Computed values

Task: estimate the PBEsol result for MgTiAg4 (space group Cmmm).
Answer: average DOS within approximately ±0.2 eV of the Fermi level 0.480 states/eV per atom

Task: estimate the PET-OMAD-S+D3(BJ) (machine-learned potential) result for TeSe3O8 (space group Pm) (uniaxial strain ε = +2% along [010]).
Answer: average volume per atom 13.9 Å³ per atom

In the lab, C24H12 (P21/c) at ambient pressure shows a volume of 9.85 Å³/atom (diffraction).
Task: estimate the rVV10 result for C24H12 (coronene) (space group P21/c) (under 1 GPa).
Answer: average volume per atom 8.9 Å³ per atom

Task: estimate the optB88-vdW result for Cr2Ir (space group Fd-3m).
Answer: calculated energy gap 0.00 eV